According to r2SCAN+rVV10, the (110) facet of Cl6Fr2Ni (space group No. 225) (3.6 Å film) has an E_vac − E_CBM of 5.55 eV.

According to optB88-vdW, a substitutional zinc impurity at the aluminum site (Zn_Al) in Al2Ge4Sr3 (space group No. 12) (1 in 6) has a calculated HOMO-LUMO gap of 0.000 eV.

At the DFT-HSE06 level, a substitutional phosphorus impurity at the tellurium site (P_Te) (site 2 of 7) in Mo2SeTe7Ti2 (space group No. 156) (1 in 21) (remark: doubtful: it includes the strain energy of another functional's geometry) shows a substitution energy E_sub of 0.66 eV.

According to DFT-r2SCAN, Pb substituting for Ga (11-fold site) in Mg7Ga4 (space group P-6m2) (1 in 12) has a DOS within ~0.4 eV of E_F of 0.288 states/eV per atom.

At the DFT-PBEsol level, a neutral titanium-on-niobium antisite (Ti_Nb) in Al2C3Nb2Ti3 (space group No. 166) (40-atom cell) shows a DOS within ~0.4 eV of E_F of 0.363 states/eV per atom.

According to DFT-r2SCAN, calcium magnesium nitride (space group No. 164) has a cell parameter a of 3.530 Å and a lattice parameter c of 6.059 Å. When CaMg2N2 (P-3m1) is measured, a = 3.54, c = 6.091 Å.

At the DFT-PBEsol level, a substitutional chromium impurity at the manganese site (Cr_Mn) in Li2MnSe4Sn (space group No. 82) (1 in 4) shows a net spin magnetic moment per cell of 1 Bohr magnetons and a largest single-site spin moment (m_max) of 4.139 Bohr magnetons.

At the BEEF-vdW level, the (10-10) facet of CoCu4Pt (space group No. 164) (13.5 Å film) (remark: doubtful: it includes the strain energy of another functional's geometry) shows a surface energy γ of 1.52 J/m^2.

At the DFT-PBEsol level, the (110) facet of MoNb4Ta4 (space group No. 139) (13.8 Å film) shows a work function φ of 4.70 eV.

At the DFT-r2SCAN level, the (001) facet of Mo5W2 (space group No. 139) (11.0 Å film) shows a work function φ of 3.83 eV.

At the r2SCAN+SOC level, SbSc2Se (space group No. 62) (remark: doubtful: it includes the strain energy of another functional's geometry) shows an enthalpy of formation of -1.51 eV per atom.

According to DFT-r2SCAN, a substitutional phosphorus impurity at the boron site (P_B) in B2BaIrRh (space group No. 119) (1 in 10) has a cell parameter a of 3.926 Å, a lattice parameter c of 11.58 Å, a mean distance between the dopant and its 4 nearest neighbours of 2.320 Å and a volumetric strain based on volume per atom of 1.267 %.

According to r2SCAN+D3(BJ), a substitutional antimony impurity at the tellurium site (Sb_Te) (site 2 of 3) in Hf2NbS3Te3 (space group No. 156) (1 in 12) (remark: doubtful) has a substitution energy E_sub of 1.32 eV.

According to PET-OMAD-S (machine-learned potential), a neutral Zr vacancy in Zr2Ru3In (space group P4/mmm) (24-atom cell, from the pure elements) has a formation enthalpy of 5.21 eV.

At the DFT-HSE06 level, a neutral Al vacancy in LiAlSi (space group F-43m) (48-atom cell, from the pure elements) (remark: doubtful: it includes the strain energy of another functional's geometry) shows a formation enthalpy of 3.39 eV.

According to DFT-r2SCAN, Ag2Cu (space group C2/m) has a DOS within ~0.4 eV of E_F of 0.281 states/eV per atom.

At the MACE-MPA-0 (machine-learned potential) level, PPd4 (space group No. 88) (remark: without LO-TO splitting) shows an ω_max(Γ) of 313 cm⁻¹.

According to DFT-HSE06, a neutral sulfur monovacancy (V_S) (site 2 of 6) in NbPtS6Sn (space group No. 156) (36-atom cell, from the pure elements) (remark: doubtful: it includes the strain energy of another functional's geometry) has a formation enthalpy of 1.60 eV.

According to DFT-r2SCAN, the (100) facet of GaIn4P5 (space group No. 82) (9.1 Å film) has an E_vac − E_CBM of 3.54 eV.

According to DFT-HSE06, Ca3In4O9 (space group R32) has a crystal density of 5.428 g/cm^3, a mean nearest-neighbour (NN) spacing of 2.173 Å, a cell parameter a of 5.643 Å, a lattice parameter c of 24.07 Å and a Ca–neighbour distance averaged over the 3 closest atoms of 2.301 Å.

According to DFT-HSE06, the (001) facet of O4SbSc (space group No. 14) (5.3 Å film) has a surface energy γ of 1.37 J/m^2.

At the DFT-PBEsol level, GeSi7Ti3V (space group No. 3) shows a DOS within ~0.4 eV of E_F of 0.337 states/eV per atom.

According to DFT-PBEsol, the (110) facet of MoPdTi2 (space group No. 225) (8.8 Å film) has a calculated band-gap energy of 0.00 eV.

At the DFT-PBEsol level, C8Nb15Ta (space group No. 8) shows a DOS within ~0.4 eV of E_F of 0.477 states/eV per atom.